Computed values

Calculations on GaAl₂As₂Sb (I4̄m2) with HSE06@PBE yield a computed smallest direct gap of 1.678 eV. Calculations on Sc4GaN5 (I4/m) (on the lattice of Sc4InN5) with HISS+SOC yield a computed smallest direct gap of 3.005 eV. Calculations on SrCaAuSb (F4̄3m) with PBEsol yield a computed smallest direct gap of 0.462 eV. With LDA, we obtain for ZrRhAs (F4̄3m) a computed smallest direct gap of 1.168 eV. Calculations on NbRuBi (F4̄3m) with HSE06 yield a computed smallest direct gap of 2.241 eV, a harmonic average of the effective mass of holes over crystal directions of 0.588 m0, a G_H of 60.02 GPa, a Hill-averaged Young's modulus of 161.6 GPa, a C11 of 272.9 GPa and a C12 of 126.6 GPa. Calculations on cubic ZnO₂ (+1% biaxial strain in the (110) plane, other dimensions held) with DD-r²SCANH yield a computed smallest direct gap of 5.798 eV. With HSE06, we obtain for Mg₄HgZnTe₆ (P3m1) a computed smallest direct gap of 1.512 eV. With HSE06, we obtain for Li2PbSe3 (Imm2) a computed smallest direct gap of 1.419 eV. With HSE06, we obtain for Sc₆TeS₁₂ (R3̄) a computed smallest direct gap of 0.536 eV. Calculations on Mg₂GaPN₄ (Pmn2₁) (-1.6% biaxial strain in the (001) plane) with HSE06 yield a computed smallest direct gap of 4.257 eV. With HSE06, we obtain for LiBaGaSb₂ (I4̄m2) a computed smallest direct gap of 0.284 eV. With rev-vdW-DF2, we obtain for NaSrAt₃ (P6₃/mmc) (at 3 GPa) a computed smallest direct gap of 1.339 eV. Calculations on NaInW₂O₈ (P3̄m1) with GW (G0W0 from r²SCAN) yield a computed smallest direct gap of 6.799 eV. With DD-RSH-CAM, we obtain for CsRbTe (P4/nmm) (-1.5% biaxial strain in the (001) plane) a computed smallest direct gap of 3.726 eV. With GW (G0W0 from r²SCAN), we obtain for CsRb5Au2Br4 (C2/m) (-1.5% biaxial strain in the (001) plane, other dimensions held) a computed smallest direct gap of 5.478 eV. Calculations on LuHTeSe (Pm) with r²SCAN+D3(BJ) yield a computed smallest direct gap of 1.572 eV. Calculations on KSnP (P3m1) with PBEsol yield a computed smallest direct gap of 0.943 eV. Calculations on IrPSe (P213) with HSEsol+SOC yield a computed smallest direct gap of 2.758 eV, a harmonic average of the effective mass of holes over crystal directions of 0.433 m0, a G_H of 135.7 GPa, a Hill-averaged Young's modulus of 334.2 GPa, a C11 of 450.6 GPa and a C12 of 86.04 GPa. With DD-RSH-CAM+SOC, we obtain for Cs₂WO₂S₂ (C2/c) (-1.5% biaxial strain in the (001) plane) a computed smallest direct gap of 5.178 eV. With r²SCANh, we obtain for AgPbP (R3m) a computed smallest direct gap of 1.143 eV. With HSE06, we obtain for MgSiP₂ (Pna2₁) a computed smallest direct gap of 2.677 eV. Experiment gives MgSiP2 (I-42d) a band gap of 2.2 eV. Calculations on Al₂ZrO₅ (Cmcm) (-1% biaxial strain in the (001) plane) with OFR2 yield a computed smallest direct gap of 5.027 eV. With evGW0@r²SCAN, we obtain for Rb2TlI3 (Immm) (+1.5% biaxial strain in the (001) plane, other dimensions held) a computed smallest direct gap of 5.758 eV. With HSE12, we obtain for AlBP₂ (P3m1) (at 3 GPa) a computed smallest direct gap of 2.493 eV.